{"compound": "SnGeO4", "space_group": "P-42_1m, No. 113", "method": "rigid-ion Morse (force field)", "atomic volume [A^3/atom]": 10.6}
{"compound": "BeTiB", "space_group": "P-6m2, No. 187", "method": "GGA-PBE", "atomic volume [A^3/atom]": 9.8}
{"compound": "KCuMnS2", "space_group": "I-4m2", "method": "GGA-PBEsol", "atomic volume [A^3/atom]": 19.7}
{"compound": "ZnGeO3 (zinc metagermanate)", "space_group": "C2/m, No. 12", "method": "GGA-PBE", "atomic volume [A^3/atom]": 11.0}
{"compound": "L10 PtNi", "space_group": "P4/mmm, No. 123", "method": "MEAM (force field)", "atomic volume [A^3/atom]": 13.0}
{"compound": "NbC (columbium carbide)", "space_group": "P6_3/mmc, No. 194", "method": "GGA-PBEsol", "atomic volume [A^3/atom]": 11.0, "observed": "NbC (Fm-3m): volume 11.16 Å³/atom (diffraction)"}
{"compound": "Bi2AlGaO6", "space_group": "R3, No. 146", "method": "PBE+D3(BJ)", "atomic volume [A^3/atom]": 11.6}
{"compound": "Si3Ge2Sn", "space_group": "Cm, No. 8", "method": "PET-OMat-S (machine-learned potential)", "atomic volume [A^3/atom]": 23.7}